Simulation summary

crystal & symmetry & case & method & remark & result & measured \\
\hline
stishovite (SiO$_2$) & - & (001)-oriented surface, film thickness 6.7 Å & RPBE & doubtful: it includes the strain energy of another functional's geometry & surface energy 2.6 J/m² & SiO2 (amorphous): mean surface energy = 0.26 J/m² (296 K, total surface energy (enthalpy), heat of solution) \\
Ge$_2$SiN$_4$ & Cc & neutral N vacancy (site 4 of 4), 28-atom supercell, elemental reference states & r2SCAN+D3(BJ) & doubtful: it includes the strain energy of another functional's geometry & formation energy 2.9 eV & - \\
hexagonal close-packed Rh(0001) surface & - & film thickness 4.4 Å & PBE & - & density of states within about 0.2 eV of the Fermi level 1.931 states/eV per atom & - \\
InGaAlAs3 & P3m1 & (11-20) surface, 4.1 Å film & PBE+D4 & - & electron affinity 3.7 eV & - \\
wurtzite-derived ZnSiN$_2$(100) surface & - & film thickness 5.2 Å & HSE06@PBE & - & electron affinity 2.9 eV & - \\
Sb$_2$PS$_2$ & C2/m & - & PBEsol & - & mean distance from P to its 3 nearest neighbours 2.478 Å & - \\
CoI$_2$ & P$\bar{3}$m1 & 2D sheet, 1-layer slab & rev-vdW-DF2 & - & mean distance to the nearest neighbour 2.648 Å; height between the outermost atoms 2.917 Å; lattice constant a 3.828 Å & - \\
O'3-NaNiO$_2$(100) surface & - & film thickness 5.0 Å & r2SCAN & - & electron affinity 6.1 eV & - \\
TiWCN & P3m1 & Ta atom occupying a W lattice site, Ta doping level: 11.1% & PBE & - & density of states within about 0.4 eV of the Fermi level 0.322 states/eV per atom; spin polarisation near the Fermi level 8.70 %; net spin moment of the cell 7.701 μB; largest spin moment on one atom 0.620 μB & - \\
zinc-blende ScN(110) surface & F$\bar{4}$3m & film thickness 5.1 Å & HSE06 & - & calculated band gap 2.0 eV & bulk ScN (Fm-3m): band gap = 0.9 eV \\
ZnSnO3 & Ibam & - & rigid-ion Morse (force field) & doubtful: it relaxed to a cell whose proportions differ from the given one's by over 8% & volume 18 Å³ per atom & - \\
rock-salt PbS & - & neutral O interstitial defect, 32-atom host supercell & mBJ & - & calculated widest gap near the Fermi level 1.150 eV; calculated gap between filled and empty levels 1.150 eV & undoped PbS (Fm-3m): band gap = 0.41 eV (powder, diffuse reflectance) \\